Crystal	Space group	Case	measured	Theory	Remark	Result
Au4 Y1	I4/mmm	-	-	r2SCAN	-	formation energy -0.58 eV/atom
As2 Co1 La1 Ni1	I-4m2	-3% uniaxial deformation along [001]	-	MACE-MPA-0 (machine-learned potential)	-	volume 17.1 Å³/atom
cadmium oxide	R3m	-	CdO (Fm-3m): volume = 12.94 Å³/atom (diffraction)	r²SCAN+rVV10	-	volume 16.1 Å³/atom
Mg4 O1 Te3	P-43m	-	-	MACE-MPA-0 (machine-learned potential)	-	lowest optical phonon at the zone centre (negative if imaginary) 44.12 cm⁻¹
Ga2 La1 Pd1 Si1	I4mm	-	-	MACE-MPA-0 (machine-learned potential)	-	shear modulus (Hill average) 35.21 GPa; Young's modulus (Hill average) 92.10 GPa; elastic constant C11 116.1 GPa; elastic constant C12 50.68 GPa; elastic constant C13 65.46 GPa; elastic constant C33 127.3 GPa
Cu3 Li1 Te4 Ti1	P-43m	(111) biaxial strain, ε = +3%	-	PBEsol	-	static dielectric constant 10.8
Al2 Ba1 O6 Pb1	R-3	-	-	HISS	-	volume 14.5 Å³/atom
Ca1 O1 S3 Sr3	Amm2	-	-	r2SCAN	-	static dielectric constant 12.3
Be1 Mg1 P4 Si2	I-4	-	-	r2SCAN	-	density 2.360 g/cm³; mean distance to the nearest neighbour 2.269 Å; lattice constant a 5.368 Å; lattice constant c 10.42 Å; mean distance from the Mg site to its 4 nearest neighbours 2.469 Å
AlB2-type titanium diboride	-	(10-10) biaxial strain, ε = +1.2%	-	r2SCAN	-	lowest optical phonon at the zone centre (negative if imaginary) 495.8 cm⁻¹
H6 K2 Ti1	P-62m	-	-	WC	-	lowest optical phonon at the zone centre (negative if imaginary) 86.90 cm⁻¹
Mg2 Ti1 Zn6	P6/mmm	-	-	SevenNet-l3i5 (machine-learned potential)	-	elastic constant C44 15.67 GPa; Poisson's ratio (Hill average) 0.364; longitudinal speed of sound in a polycrystal 4.119 km/s; transverse speed of sound in a polycrystal 1.902 km/s; elastic Debye temperature 251.4 K
Ba2AuBi	Fm-3m	-	-	HSE06	-	lowest optical phonon at the zone centre (negative if imaginary) 35.00 cm⁻¹
Au2 Cu1 Fr1 Se2	C2/m	-2% uniaxial deformation along [010]	-	PBEsol	-	theoretical band gap 1.14 eV
La2PdGa	P4/mmm	-	-	PET-OMat-S (machine-learned potential)	without LO-TO splitting	highest zone-center phonon 113 cm-1
As1 Cu1 V1	P4/nmm	-	-	N12	-	formation energy -0.32 eV/atom